Calculations on tetragonal PdAuAgSn in I4̄m2, No. 119 with DFT (PBEsol) (remark: without LO-TO splitting) yield a highest optical phonon frequency at Γ of 157 cm-1.

With r2SCAN meta-GGA, we obtain for orthorhombic LuTiGe₄ in Amm2, No. 38 (remark: without LO-TO splitting) a highest optical phonon frequency at Γ of 255 cm-1.

With HSE06 hybrid DFT, we obtain for monoclinic ordered In₀.₇₅Ga₀.₂₅P₀.₇₅As₀.₂₅ in Pm, No. 6 (-0.75% (001) biaxial strain) (remark: without LO-TO splitting) a highest optical phonon frequency at Γ of 355 cm-1.

Calculations on dhcp palladium (-0.8% axial strain in the [112̄0] direction) with MACE-MPA-0 (machine-learned potential) (remark: without LO-TO splitting) yield a highest optical phonon frequency at Γ of 200 cm-1.

With DFT (PBEsol), we obtain for Cs2Zn3Zr2S8 in P-1 (remark: without LO-TO splitting) a highest optical phonon frequency at Γ of 373 cm-1.

With DFT (PBEsol), we obtain for rhombohedral Cu₄LiI₅ in R3̄m, No. 166 (remark: without LO-TO splitting) a highest optical phonon frequency at Γ of 280 cm-1.

Experiment gives unstrained ZnTe (zinc blende, F-43m) a highest zone-centre phonon of 177 cm⁻¹ (single crystal, 300 K, off-resonance Raman). With r2SCAN meta-GGA, we obtain for hexagonal zinc telluride (ZnTe) in P6₄22, No. 181 (shear strain of +6.75% between the [0001] and [11̄00] directions) (remark: without LO-TO splitting) a highest optical phonon frequency at Γ of 206 cm-1.

Calculations on cubic TiTaWPt in F4̄3m, No. 216 with EAM (force field) (remark: without LO-TO splitting) yield a highest optical phonon frequency at Γ of 227 cm-1.

Calculations on trigonal Zn₆S₃Se₂Te in P3m1, No. 156 with Stillinger-Weber (force field) (remark: without LO-TO splitting) yield a highest optical phonon frequency at Γ of 449 cm-1.

Calculations on triclinic CF₅NS₂ in P1̄, No. 2 (under 3 GPa pressure) with r2SCAN+D3(BJ) (remark: without LO-TO splitting) yield a highest optical phonon frequency at Γ of 1985 cm-1.

With r2SCAN meta-GGA, we obtain for tetragonal ZnPd₃ in I4/mmm, No. 139 (remark: without LO-TO splitting) a highest optical phonon frequency at Γ of 217 cm-1.

With PET-MAD-S 1.6 (machine-learned potential), we obtain for hexagonal Co₃Si in P6₃/mmc, No. 194 (+1.2% axial strain in the [0001] direction) (remark: without LO-TO splitting) a highest optical phonon frequency at Γ of 370 cm-1.